Calculated properties

At the LDA level, NbMo3S4Se4 (Pm) shows an energy of formation of -1.0 eV/atom.
According to PBEsol, epsilon-niobium nitride (input structure in space group P63/mmc) has a volume of 11 Å³/atom. As measured, NbN (Fm-3m) has a volume of 10.52 Å³/atom (diffraction).
According to PBEsol, HgCd7S6Te2 (P3m1) has a volume of 27 Å³/atom.
At the optB86b-vdW level, a two-dimensional crystal of chromium oxybromide (in-plane strain: +1.5%, biaxial) shows an electron affinity of 4.9 eV.
At the PBE level, nickel (Fm-3m) (remark: doubtful) shows a volume of 11 Å³/atom. Experiment gives it a volume of 10.94 Å³/atom (diffraction).
At the PBEsol level, a two-dimensional crystal of cupric oxide (at the lattice parameters of SnO) shows a density of states within about 0.2 eV of the Fermi level of 0.430 states/eV per atom.
At the PBEsol level, MgGeN2 (R3m) shows a bulk modulus of 139 GPa.
According to r2SCAN, GeMgSeTe (P4/mmm) (remark: doubtful: it includes the strain energy of another functional's geometry) has an energy of formation of -0.6 eV/atom.
At the PBE level, SrMn2O4 (C2/c) (+1.5% uniaxial strain along [100]) shows a largest spin moment on one atom of 2.957 μB, an energy relative to the unstrained cell of 0.508 meV/atom and a uniaxial stress, positive in tension of 0.851 GPa.
At the SevenNet-l3i5 (machine-learned potential) level, K2CuPCl6 (Fm-3m) shows a longitudinal speed of sound in a polycrystal of 3.794 km/s, a transverse speed of sound in a polycrystal of 1.345 km/s and an elastic Debye temperature of 156.6 K.
At the PBE+U level, GdCo9Ge2 (I41/amd) shows an energy of formation of -0.2 eV/atom.
At the PBEsol level, norsethite BaMgC2O6 (R-3c) (16 GPa) shows a hole mass (harmonic mean over directions) of 1.860 m_e.